Calculated properties

Compound  Symmetry  Case  Functional  Remark  Computed band gap [eV]  experiment
GaAl2Bi3  P3m1, No. 156  at the lattice parameters of GaAl2Sb3  MGGAC  -  0.82  -
Ba2SnO2Se2  P2_1/m, No. 11  -  DFT-HSE06  -  2.56  -
W2ZrS2Se4  P3m1  -  mTASK  doubtful: so small a gap may close between the k-points  0.05  -
Cs2TlAlCl6  Fm-3m, No. 225  +1.5% biaxial strain parallel to (111), zero out-of-plane strain  DFT-r2SCAN  -  4.40  -
ordered Sr0.25Ca0.75Po  Pm-3m, No. 221  under biaxial strain of +1% in the (110) plane  DFT-HSE06  -  2.14  -
ordered Cd0.2Zn0.8Se  I-4m2, No. 119  at the lattice parameters of PbZn4Se5  TPSSh  -  1.58  Cd0.2Zn0.8Se (alloy, zincblende, F-43m): band gap = 2.37 eV (film, 300 K, spectroscopic ellipsometry)
Y2Ni4In3  P-3m1, No. 164  at the lattice parameters of Y2Pd4In3  r²SCAN+rVV10  -  0.00  -
MnAu2Ga  Fm-3m, No. 225  at the lattice parameters of MnRh2Ga  DFT-HSE06  -  0.00  -
TbCuC2  Amm2  -  DFT-HSE06  -  0.00  -
IrNiSi4  R-3m, No. 166  +1.6% uniaxial strain parallel to [0001]  DFT (LDA)  -  0.00  -
NaBrF6  R-3m  -  DFT-HSE06  -  4.94  -
MgZn4Se4Te  R3m, No. 160  at the lattice parameters of CdZn4Se4Te  DFT-HSE06  -  1.31  -
Al4GaNP4  Imm2, No. 44  uniaxially strained by +2% along [001], zero transverse strain  HSE06@PBE  -  1.29  -
CaLi4As2  C2/m, No. 12  at the lattice parameters of CaLi4P2  DD-RSH-CAM  -  1.51  -
ordered Sc0.5Ga0.5N  P3m1, No. 156  -  GW (G0W0@PBE)  -  3.10  -
In2Al3AsP4  R3m  -1.6% biaxial strain in the (0001) plane  SCAN+rVV10  -  0.87  -